Computed values

Formula	Space group	System	Theory	Remark	Result	experimental value
SrMg5Pb2O	No. 8	-	HSE06	-	heat of formation -0.61 eV/atom	-
Al3B4N5As2	Imm2	-	mBEEF	-	V/N 9.8 Å3/atom	-
LaLuCu2O5	No. 8	+1.2% uniaxial strain along [010]	MACE-MPA-0 (machine-learned potential)	-	V/N 13.1 Å3/atom	-
PtAg	No. 166	+0.5% biaxial strain in the (0001) plane	PBEsol	-	V/N 15.7 Å3/atom	-
TiMoRu2	P4/mmm	+0.8% biaxial strain in the (100) plane	LDA	-	⟨vF⟩ 4.187 10⁵ m/s	-
In2Al6P5As3	No. 156	-	LDA	doubtful: it includes the strain energy of another functional's geometry	heat of formation -0.45 eV/atom	-
La2AgSi	No. 225	-	PBEsol	without LO-TO splitting	top zone-centre optical mode 189 cm⁻¹	-
Pd3Cu2	No. 166	-	WC	-	near-Fermi-level density of states (DOS, window half-width ≈ 0.2 eV) 1.023 states/eV per atom	-
Cd6S2SeTe3	No. 8	+2% biaxial strain in the (001) plane, other dimensions held	MS2	-	hole effective mass (harmonic mean over directions) 0.223 m0; E_strained − E_unstrained 6.735 meV atom⁻¹; average in-plane stress (σxx + σyy)/2 (tensile > 0) 1.932 GPa	-
YTaNi2Sn2	No. 160	-	r2SCAN	-	V/N 19.4 Å3/atom	-
SrPtH4	Immm	+3.38% shear strain between [001] and [100]	LDA	-	calculated minimum direct energy gap 1.764 eV	-
lutetium tantalate (LuTaO4)	No. 36	on the lattice of LaTaO4	PBEsol	-	calculated minimum direct energy gap 3.634 eV	-
AlSeCl	No. 59	at 1 GPa	HSE06+D3	-	V/N 21.1 Å3/atom	-
Mg3HgSe4	No. 25	-	PBEsol	doubtful	hole effective mass (harmonic mean over directions) 0.694 m0	-
TlVF8	No. 38	on the lattice of TlNbF8	G0W0+BSE	-	median ħω of optical transitions 10.01 eV	-
Mg2SbP3	No. 36	-	PBEsol	-	electron band mass 0.39 m0	-
C3Cl3N3	No. 15	-	SevenNet-0+D3(BJ) (machine-learned potential)	-	V/N 17.4 Å3/atom	C3Cl3N3 (Pmmn): volume 21.63 Å³/atom (diffraction)
BaSrCaFeSe6	No. 131	-	PBEsol	-	V/N 25.7 Å3/atom	-
Pb2CdS2Se	No. 5	-	PET-MAD-S 1.6 (machine-learned potential)	-	polycrystalline shear modulus in the Voigt-Reuss-Hill approximation 17.64 GPa; E_VRH 47.96 GPa; ω_max(Γ) of the simulation cell 223.2 cm⁻¹; E − E(Imm2 ordering) 2.825 meV atom⁻¹; νH 0.359; longitudinal sound velocity vl (polycrystalline) 3.315 km/s	-
CsRbAgBi	No. 38	-	r2SCAN	-	V/N 42.4 Å3/atom	-
Nb2MoGe2Si4	No. 5	at 6 GPa	r2SCAN	-	reflectance (589 nm) 51.97 %; n(589 nm) 5.037; Im(ñ) at 589 nm 2.346; n(193 nm) 2.327; Im(ñ) at 193 nm 3.547	-
Re5Si	No. 65	-	r2SCAN	without LO-TO splitting	top zone-centre optical mode 283 cm⁻¹	-
Lu2ZnNi2	No. 71	-3% uniaxial strain along [100]	HSE06	-	calculated bandgap energy 0.00 eV	-
LaYMn2Al6	No. 225	-	MACE-MPA-0 (machine-learned potential)	-	longitudinal sound velocity vl (polycrystalline) 6.137 km/s; aggregate shear-wave velocity VS 3.546 km/s; θD from elastic constants 438.2 K	-